First-principles data

formula; symmetry; system; functional; result; observed
thallium zinc selenide (Tl₂Zn₃Se₄); Amm2; -; r²SCAN+rVV10; "theoretical density 6.68 g/cm³; cohesive energy (E_coh) 2.93 eV atom⁻¹"; -
neodymium nickel germanide (NdNi₂Ge₂); I4/mmm; -; r²SCAN; "theoretical density 8.10 g/cm³; E_hull (compound itself excluded from the hull) -46 meV/atom; electronic density of states at the Fermi level N(E_F) 0.66 per eV per atom"; -
TiRhAs; Pnma; (210) surface; PET-MAD (on structures that it relaxed, not DFT); "dissociative adsorption barrier of gas-phase N₂ (MLIP, on MLIP-relaxed structures) 1.53 eV; dissociation barrier of adsorbed N₂ (MLIP, on MLIP-relaxed structures) 2.12 eV"; -
germanium monosulfide; P-3m1; -; HSE; calculated minimum direct energy gap 2.89 eV; GeS (Pnma): smallest direct gap = 1.7 eV (single crystal, 20 K, photoreflectance)
Σ5(310) boundary in rhodium decorated with hafnium and zirconium; -; -; PBE; "grain boundary energy per unit area 0.461 J m⁻²; grain boundary segregation energy -0.665 eV per solute; embrittling energy -0.263 eV per solute"; -
sodium lanthanum beryllium nitride (NaLaBe₄N₄); P4/mcc; -; r²SCAN; "theoretical density 3.75 g/cm³; cohesive energy (E_coh) 5.08 eV atom⁻¹"; -
SiNI; Pca2₁; -; r²SCAN+D4; "theoretical density 4.41 g/cm³; E_hull (compound itself excluded from the hull) 95 meV/atom"; -
Li7AlTa2O10; P-1; -; r²SCAN; magnetic moment per atom 0.00 μB/atom; -